Pd4Ag (space group #12), Li(Pd) defect (next to 4 Ag and 8 Pd), 1 out of 28; DFT-PBEsol (remark: doubtful: it relaxed to a cell whose proportions differ from the given one's by over 8%); substitution energy -1.00 eV
ScTeI, two-dimensional structure; DFT (LDA); electron affinity 4.69 eV
Sc3SiTe2 (010) surface (space group #12), 12.0 Å slab; SG4 (remark: doubtful: it includes the strain energy of another functional's geometry); surface energy 1.47 J/m²
Ba2Pd6CuP (10-10) surface (space group #166), 7.8 Å slab; DFT-r2SCAN; mean distance to the nearest neighbour 2.514 Å; distance between the film's outermost nuclei 7.077 Å; shortest distance between two atoms 2.228 Å
SnZnSeTe (space group #8), Sb(Se) defect, 1 out of 9; DFT (LDA); calculated gap between filled and empty levels 0.000 eV
Mg14InSn (space group P4/mmm); WC; density of states within about 0.4 eV of the Fermi level 0.409 states/eV per atom
MgScGaSe4 (space group #16); SevenNet-0 (machine-learned potential); energy of formation -1.07 eV per atom
ordered Mg0.5Cd0.5S (010) surface (space group #26), 7.0 Å slab; BEEF-vdW; electron affinity 4.14 eV
Sn2Ge8S2Te7Se (space group Pm); DFT-r2SCAN; hole mass (harmonic mean over directions) 0.055 m_e
HfTaGe (001) surface (space group #129), 14.8 Å slab; optB88-vdW; work function 3.28 eV
Ta15Ru (space group Pm-3m), neutral Ta vacancy (site 1 of 4), 32-atom cell, Ru-rich; DFT-r2SCAN (remark: doubtful); defect formation energy 3.64 eV
AgAu3C4N4S4 (space group #1); DFT-PBEsol; energy of formation 0.30 eV per atom
Zr4MoIr3 (space group #139), Co(Ir) defect (site 2 of 2), 1 out of 12; DFT-r2SCAN; density of states within about 0.4 eV of the Fermi level 0.410 states/eV per atom; spin polarisation near the Fermi level 10.57 %; net spin moment of the cell 1.919 μB; largest spin moment on one atom 1.754 μB
Mn5O8 (space group #166), P(O) defect (3-fold site), 1 out of 16; DFT-HSE06; net spin moment of the cell 37 μB; largest spin moment on one atom 4.327 μB
Na2Nb2Se3S (space group #156), H(i) (q = 0) defect, 32-atom simulation cell; DFT-HSE06; calculated widest gap near the Fermi level 0.776 eV; calculated gap between filled and empty levels 0.000 eV
magnesium wolframate (MgWO4) (space group #15), two-dimensional structure, 2 layers thick; HSE06+D3; calculated band gap 5.64 eV [experiment: bulk MgWO4 (P2/c): band gap = 4.95 eV (77 K, excitation threshold of thermally stimulated luminescence)]
Rb2Te5 (space group C2/m); sX-LDA; calculated smallest direct gap 1.003 eV
TaNi2Al3 (space group P4/mmm), neutral Ni vacancy, 24-atom cell, from the pure elements; r²SCAN+rVV10; defect formation energy 1.19 eV
Sr2Ag3In6 (space group P-62m), (10-10) surface, 21.9 Å film; DFT-PBEsol; work function 3.46 eV
Nb2CuCS2 (space group #156); DFT-HSE06 (remark: doubtful: it includes the strain energy of another functional's geometry); energy of formation -0.87 eV per atom
Y2V2O7 (110) surface (space group #12), 10.7 Å slab; r²SCAN+D3(BJ) (remark: doubtful: it includes the strain energy of another functional's geometry); surface energy 1.13 J/m²
Fe2NiB2 (space group #127), Li(Ni) defect, 1 out of 8; MACE-MPA-0 (machine-learned potential); substitution energy 0.26 eV
Cs2SCl4Br2 (100) surface (space group #139), 11.1 Å slab; r²SCAN+D3(BJ)+SOC; surface energy 0.20 J/m²
Y2CS (11-20) surface (space group #194), 7.3 Å slab; DFT-HSE06; surface energy 1.47 J/m²
CuAgHgSiSe2Te2 (space group #39); DFT-r2SCAN; energy of formation -0.23 eV per atom
PtAu2Cu3 (space group C2/m); DFT-HSE06; density of states within about 0.4 eV of the Fermi level 0.214 states/eV per atom
SrZnGa (space group #194), Ag(Zn) defect, 1 out of 8; DFT-r2SCAN; density of states within about 0.4 eV of the Fermi level 0.652 states/eV per atom
MgTl2SnTe4 (space group #121), Al(Sn) defect, 1 out of 4; r²SCAN+SOC (remark: doubtful: it includes the strain energy of another functional's geometry); substitution energy -0.22 eV
YVO4 (space group I41/amd), Ce substituting for Y, 1 in 6; DFT-PBEsol; lattice constant a 7.136 Å; lattice constant c 6.268 Å; mean distance from the doped site to its 8 nearest neighbours 2.392 Å; change in volume per atom 1.230 %
molybdenum hemicarbide (Mo2C) (space group #60), (110) surface, 11.1 Å slab; r²SCAN+SOC; density of states within about 0.2 eV of the Fermi level 0.560 states/eV per atom
Ir7Al (space group #225), V(Ir) (q = 0) defect (next to 12 Ir), aluminum-rich, 32 atoms/cell; optPBE-vdW (remark: doubtful); defect formation energy 2.03 eV
MnIr3 (space group I4/mmm), neutral B interstitial, 32-atom cell, Ir-rich; r²SCAN+rVV10 (remark: doubtful: it includes the strain energy of another functional's geometry); defect formation energy 0.95 eV